Calculations on the nitrogen–fluorine complex (N_O–F_O) in bixbyite O3Sc2 with DFT (r2SCAN) (remark: the host may rearrange around F_O–N_O(+5)) yield an ε(5+/3+) − Ev of 0.16 eV.

With r2SCAN+U, we obtain for the (011) facet of FFeO3Te (P2_1/c) (outermost layer F, subsurface F and TeO, from the bulk band edges) an ionization potential (IP) of 8.1 eV.

With hybrid DFT (HSE06), we obtain for Ge on Ga's site next to In on Ga's site in beta-Ga2O3 (C2/m) a binding energy of the complex (energy released on pairing) for (Ge_Ga–In_Ga)^• from Ge_Ga^• + In_Ga^× of 0.03 eV.

Calculations on the (010) surface of NbRhPt4 (Cmmm) (ending in 2 Pt over NbRh) with DFT (r2SCAN) yield a displacement of surface platinum atoms away from the middle of the slab of -0.06 angstrom.

Calculations on an oxygen interstitial in scheelite-type BaO4W (growth conditions most conducive to defect formation) with r2SCAN with HSE06 band edges yield a defect formation energy E^f for a mid-gap Fermi level of 2.04 eV.

Calculations on beta-In2S3 with r2SCAN with HSE06 band edges (remark: only lower bounds) yield a p-type Fermi-level pinning energy relative to the valence band maximum of 1.07 eV and an n-type pinning energy below the conduction band minimum of -0.45 eV.

With r2SCAN+U, we obtain for a neutral oxygen vacancy in trirutile O6Ta2V (Wyck. 4f, frac. coords [0.31, 0.31, 0], O-rich regime) an E_form of 6.9 eV.

Calculations on the (111) facet of antiperovskite CCo3Zn (outermost layer a half layer of C, subsurface Co3Zn) with DFT (r2SCAN) yield an azimuthally averaged tensile surface stress of 1.9 N/m.

With DFT (r2SCAN), we obtain for the (011) surface of LiSrP3O9 (P-1) (ending in Li over half a plane of O, SrO and O, from the bulk band edges) an ionization potential (IP) of 6.7 eV.

Calculations on a chemically disordered alloy of Ti5SeTe3 (I4/m) with DFT (r2SCAN) yield a formation energy of -0.9 eV atom⁻¹.

With r2SCAN with HSE06 band edges, we obtain for an interstitial magnesium atom in anatase O2Ti (I4_1/amd) (growth conditions most conducive to defect formation) (remark: further charges may be stable) a defect formation energy E^f for a mid-gap Fermi level of -2.49 eV.

With DFT (r2SCAN), we obtain for the (110) facet of half-Heusler NiSbY (outermost layer NiSbY, subsurface NiSbY) an azimuthally averaged tensile surface stress of 1.1 N/m.

Calculations on a substitutional lithium impurity at the zinc site in O3Sr2Zn (Pnma) with r2SCAN with HSE06 band edges yield an ε(0/-) − Ev of 1.00 eV and an Ec − ε(0/-) of 3.30 eV.

Calculations on a dilute B solute on Ge's site in Hf5Ge3 (P63/mcm) with DFT (r2SCAN) yield a solution energy E_sol at solute saturation of 1.62 eV and a misfit volume ΔV of -8.5 Å³ per solute atom.

As measured, PdTe (P63/mmc) has a volume of 21.17 Å³/atom (diffraction). With DFT (r2SCAN), we obtain for NiAs-type PdTe a volume per atom of 22 A^3/atom.

Calculations on a gallium-on-aluminum antisite defect in beta-AlGaO3 (growth conditions most conducive to defect formation) with r2SCAN with HSE06 band edges yield a defect formation energy E^f for a mid-gap Fermi level of 0.15 eV.